Calculated properties

Compound; Symmetry; System; lab value; Functional; Remark; ΔHf [eV atom⁻¹]
NbFe2; Fd-3m; spins ferromagnetic; NbFe2 (C14 Laves (MgZn2 type), P63/mmc): formation enthalpy = -40.8 kJ/mol (drop solution calorimetry); LAK; doubtful: it includes the strain energy of another functional's geometry; 0.29
magnesium cadmium zinc sulfide MgCdZn₂S₄; I4̄2m, tetragonal; -; -; PET-OMAD-S (machine-learned potential); -; -0.91
ScSiO; R3̄m, rhombohedral; -; -; TM; -; -2.15
mercuric oxide (HgO); F4̄3m, cubic; -; HgO (red, Pnma): formation enthalpy = -90.79 kJ/mol (single crystal, 298.15 K); RPA@r2SCAN; doubtful: it includes the strain energy of another functional's geometry; -0.24